Calculated properties

With DFT (r2SCAN), we obtain for TiPdAu intermetallic (Cmme) (superlattice with 2/2 periodicity) a formation energy of -0.61 eV per atom. With PBEsol+SOC, we obtain for an atomically thin sheet of At<sub>2</sub>Pb an ionization potential (IP) of 5.27 eV. Calculations on Ta2Ti2WRu3 (P4mm) (2 + 2 superlattice) with HISS+SOC yield a cell volume per atom of 15.3 Å³/atom. Calculations on AsB<sub>2</sub>P (P-4m2) (superlattice with 4/4 periodicity) with mBJ yield an E<sub>onset</sub> (α = 10 μm⁻¹) of 4.029 eV, an optical reflectance for 589 nm light of 25.11 %, a refractive index n (λ = 589 nm) of 3.009, an Im(ñ) at 589 nm of 0.001, a refractive index n (λ = 193 nm) of 4.022 and an Im(ñ) at 193 nm of 3.822. With DFT-LDA, we obtain for dichromium phosphide (Fm-3m) (remark: doubtful) a cell volume per atom of 12.5 Å³/atom. As measured, Cr2P (Imm2) has a volume of 12.10 Å³/atom (diffraction). Calculations on GeP<sub>2</sub>Sb<sub>2</sub>SiZn<sub>2</sub> (P1) (superlattice with 2/2 periodicity) with hybrid DFT (HSE06) yield a crystallographic density D<sub>x</sub> of 4.758 g/cm3, an avg. NN distance r<sub>NN</sub> of 2.393 Å, a length of lattice vector a of 5.777 Å, a b-axis lattice constant of 5.777 Å, a unit-cell parameter c of 11.23 Å and a mean nearest-neighbour (NN) distance of silicon for a coordination number of 4 of 2.426 Å. Calculations on V3Ru (Cmcm) with optB88-vdW yield a calculated energy gap of 0.00 eV. Calculations on GeS<sub>4</sub>Si (P-3m1) (superlattice with 1/1 periodicity) with DFT-LDA yield an elastic stiffness c33 of 34.42 GPa, an elastic stiffness c44 of 12.64 GPa and a ν<sub>H</sub> of 0.220. With hybrid DFT (HSE06), we obtain for Mg<sub>2</sub>N<sub>3</sub>P (Cmc2<sub>1</sub>) an E<sub>onset</sub> (α = 10 μm⁻¹) of 6.405 eV, an optical reflectance for 589 nm light of 10.54 %, a refractive index n (λ = 589 nm) of 1.962, an Im(ñ) at 589 nm of 0.000, a refractive index n (λ = 193 nm) of 2.569 and an Im(ñ) at 193 nm of 0.156. With DFT (r2SCAN), we obtain for Co<sub>4</sub>NiAg intermetallic (Amm2) a calculated energy gap of 0.00 eV. With DFT (r2SCAN), we obtain for HfVNi<sub>2</sub>Ge<sub>2</sub> (hafnium vanadium nickel germanide) (Pmm2) (superlattice with 2/2 periodicity) a mean nearest-neighbour (NN) distance of hafnium for a coordination number of 14 of 2.841 Å. Calculations on AgHf<sub>2</sub>MgPd<sub>2</sub>Zr<sub>2</sub> (P4mm) (superlattice with 1/1 periodicity) with DFT (r2SCAN) yield a density of states within about 0.4 eV of the Fermi energy of 0.507 states/eV per atom. Calculations on Al<sub>2</sub>AsSb (P-6m2) (superlattice with 1/1 periodicity) with PET-OMAD-S (machine-learned potential) yield an elastic Debye temperature θ<sub>D</sub> of 250.6 K. Calculations on Nb6TlIn (Pm-3) (1 + 1 superlattice) with SevenNet-0 (machine-learned potential) yield an elastic Debye temperature θ<sub>D</sub> of 246.9 K. With DFT-LDA, we obtain for a sheet of SrH2S2 (two layers, turned 180°, H over S) an electron affinity of 1.84 eV. Calculations on Ti<sub>2</sub>Nb<sub>2</sub>C<sub>3</sub> (titanium niobium carbide) (C2/m) with DFT (PBEsol) yield a density of states within about 0.4 eV of the Fermi energy of 0.390 states/eV per atom. Calculations on cubic STO with revTPSS yield an E<sub>onset</sub> (α = 10 μm⁻¹) of 2.722 eV, an optical reflectance for 589 nm light of 22.22 %, a refractive index n (λ = 589 nm) of 2.783, an Im(ñ) at 589 nm of 0.002, a refractive index n (λ = 193 nm) of 1.799 and an Im(ñ) at 193 nm of 0.793. Measurements on it find a refractive index of 2.3853 (at 640 nm). Calculations on Co<sub>2</sub>Ni<sub>3</sub>Pt<sub>3</sub>Al<sub>4</sub> intermetallic (Pm) (superlattice with 1/1 periodicity) with EAM (force field) (remark: doubtful: it relaxed to a cell whose proportions differ from the given one's by over 8%) yield a modulus of rigidity (Hill average) of 47.64 GPa, a polycrystalline Young's modulus (Hill) of 128.9 GPa, a ν<sub>H</sub> of 0.353, a longitudinal sound speed in the polycrystalline material of 4.548 km s⁻¹, an aggregate shear-wave velocity V<sub>S</sub> of 2.166 km s⁻¹ and an elastic Debye temperature θ<sub>D</sub> of 305.0 K. Calculations on AlB2-type HfB2 (P6/mmm) with DFT (PBEsol) yield a cell volume per atom of 9.7 Å³/atom. Experiment gives it a volume of 9.90 Å³/atom (diffraction). With SevenNet-0 (machine-learned potential), we obtain for LuCuSi (lutetium copper silicide) (P6<sub>3</sub>/mmc) a formation energy of -0.66 eV per atom. With DFT (PBEsol), we obtain for Sc2HfTl (P4/mmm) an elastic stiffness c33 of 96.98 GPa, an elastic stiffness c44 of 74.45 GPa, a highest zone-center phonon frequency of the computed cell of 197.6 cm⁻¹, a ν<sub>H</sub> of 0.264, a longitudinal sound speed in the polycrystalline material of 3.959 km s⁻¹ and an aggregate shear-wave velocity V<sub>S</sub> of 2.242 km s⁻¹. Calculations on AsOYZn (P4/nmm) with HSE06+BSE yield a median optical transition energy of 4.222 eV. Calculations on an atomically thin sheet of SnHgSe<sub>2</sub> (tin mercury selenide) (2L, parallel, top-layer Se over bottom-layer Sn) with r²SCAN+D3(BJ) yield a length of lattice vector a of 4.215 Å, an avg. NN distance r<sub>NN</sub> of 2.673 Å, a thickness between the outermost atoms of 13.01 Å and a spacing d between monolayer centers in the bilayer of 7.964 Å. With DFT (PBEsol), we obtain for In<sub>4</sub>SSe (Amm2) a formation energy of -0.30 eV per atom. Calculations on V<sub>4</sub>PdIn intermetallic (Cmmm) with PET-OMAD-S (machine-learned potential) yield a formation energy of -0.10 eV per atom. With PET-MAD-S 1.6 (machine-learned potential), we obtain for BaGa3Si (I4mm) an incompressibility of 53 GPa. Calculations on Sr<sub>2</sub>AuBi intermetallic (Fm-3m) with DFT (PBEsol) yield a CBM effective mass of 0.11 m_e. With PET-OMat-S (machine-learned potential), we obtain for Ir<sub>2</sub>CoNi intermetallic (I-4m2) a cell volume per atom of 12.6 Å³/atom. With hybrid DFT (HSE06), we obtain for TiRh3 (Pm-3m) a calculated energy gap of 0.00 eV. Measurements on it find a band gap of 0 eV (a metal, no gap). With DFT (r2SCAN), we obtain for Ca<sub>2</sub>GePd<sub>4</sub>Si<sub>2</sub>Sn (P4mm) (superlattice with 2/2 periodicity) a cell volume per atom of 19.0 Å³/atom. With vdW-DF, we obtain for SrNiCuAu intermetallic (Pm) (superlattice with 1/1 periodicity) (remark: doubtful: the average over energy may be far from the value at the Fermi level itself, and can even change the other way) a density of states within about 0.4 eV of the Fermi energy of 0.540 states/eV per atom. With rVV10, we obtain for vanadium ditelluride (P-3m1) a magnetic moment of 0.39 μB/atom.